Simulation summary

Within HSE, a sheet of GeS (P3m1) (1 layer) (remark: doubtful) is found to have an electron affinity (EA) of 3.88 eV. As measured, GeS (Pnma) has an electron affinity of 4.11 eV (photoemission ionisation energy minus band gap). A (100) film of InP (about 14 Å thick, with As for the outermost P) was studied in LDA, where its electron affinity (EA) equals 4.29 eV. Within HSE, the (100) surface of K2CdSbH (P21/m) (21.2 Å film) is found to have an electron affinity (EA) of 0.90 eV. The (100) surface of MgAg2GeS4 (I-4) (8.5 Å film) was studied in vdW-DF3-opt2, where its electron affinity (EA) equals 4.84 eV. Within HSE, the (100) surface of Pb4CdTe5 (C2/m) (15.4 Å film) is found to have an electron affinity (EA) of 3.80 eV. Within LDA, the (110) surface of Ga3As2Sb (Cmc21) (12.1 Å film) is found to have an electron affinity (EA) of 4.22 eV. Within GGA-PBEsol, Se substituting for S (site 2 of 3) in a sheet of W2S3Te (8.33% Se) (remark: doubtful) is found to have an electron affinity (EA) of 4.26 eV. Pb3SSeTe(1 1 0) surface (#12) (12.4 Å film) was studied in optB86b-vdW, where its electron affinity (EA) equals 3.84 eV. CdTiTeO6(11-20) surface (#149) (10.3 Å film) was studied in GGA-PBEsol, where its electron affinity (EA) equals 5.64 eV. Within LDA, orthorhombic AgGaS2(0 1 0) surface (7.9 Å film) is found to have an electron affinity (EA) of 4.45 eV. BaMgO2(0 0 1) surface (#62) (18.0 Å film) was studied in vdW-DF, where its electron affinity (EA) equals 1.44 eV. Within HSE06+D3(BJ), a sheet of Sn5S8Se2 (C2/m) (1 layer) is found to have an electron affinity (EA) of 4.99 eV. A neutral V_S center (site 2 of 4) in a sheet of ordered Hf0.8Zr0.2S1.6Te0.4 (30-atom cell) was studied in LDA, where its electron affinity (EA) equals 5.09 eV. Within HSE, MgSnCoF6(11-20) surface (#149) (10.6 Å film) is found to have an electron affinity (EA) of 2.29 eV. Within LDA, a sheet of ordered Cd0.5Hg0.5Te (#14) (3 layers) is found to have an electron affinity (EA) of 4.34 eV. A sheet of SnTe (#62) (2 layers) was studied in r2SCAN+rVV10, where its electron affinity (EA) equals 3.56 eV. In the lab, SnTe (cubic, Fm-3m) shows an electron affinity of 4.5 eV (298 K). KAs(0 0 1) surface (#19) (17.3 Å film) was studied in GGA-PBEsol, where its electron affinity (EA) equals 1.17 eV. Sr2Bi2O2Te3(0 1 0) surface (#12) (8.5 Å film) was studied in HSE, where its electron affinity (EA) equals 3.09 eV. Within LDA, the (0001) surface of BiF3 (P-3c1) (7.2 Å film) is found to have an electron affinity (EA) of 4.32 eV. Within HLE16, BeCdSe2(1 1 0) surface (#122) (8.0 Å film) is found to have an electron affinity (EA) of 4.26 eV. Within r2SCAN+D3(BJ)-ATM, the (010) surface of Ag2GeTe3 (Cmc21) (7.6 Å film) is found to have an electron affinity (EA) of 4.33 eV. Within PBEsol+D3(BJ), ordered SrSe0.8Te0.2(1 0 0) surface (#87) (9.9 Å film) is found to have an electron affinity (EA) of 1.85 eV. Fr2ScAgCl6(1 1 0) surface (#225) (14.7 Å film) was studied in r²SCAN, where its electron affinity (EA) equals 3.27 eV. The (110) surface of Cs2Hg3Ge2S8 (P-1) (8.0 Å film) was studied in HSE, where its electron affinity (EA) equals 3.30 eV. Within HSE, the (100) surface of Al3PAs2 (I-4m2) (4.0 Å film) is found to have an electron affinity (EA) of 3.53 eV. A sheet of InS was studied in r²SCAN, where its electron affinity (EA) equals 4.47 eV. Within HSE, the (010) surface of Ba5SnS6 (C2/m) (19.9 Å film) is found to have an electron affinity (EA) of 1.09 eV. Within GGA-PBEsol, SrZnCl4(0 0 1) surface (#88) (3.6 Å film) is found to have an electron affinity (EA) of 2.83 eV. LaAgOSe(1 0 0) surface (#129) (10.2 Å film) was studied in r2SCAN+D4, where its electron affinity (EA) equals 2.59 eV. Within GGA-PBEsol, ordered Sn0.4Ge0.6Se0.2Te0.8(0 1 0) surface (#44) (12.0 Å film) is found to have an electron affinity (EA) of 3.81 eV. The (11-20) surface of In2Ga2N3As (R3m) (5.3 Å film) was studied in GGA-PBEsol, where its electron affinity (EA) equals 4.69 eV. AcLaS4(0 1 0) surface (#8) (7.7 Å film) was studied in SCAN, where its electron affinity (EA) equals 2.71 eV.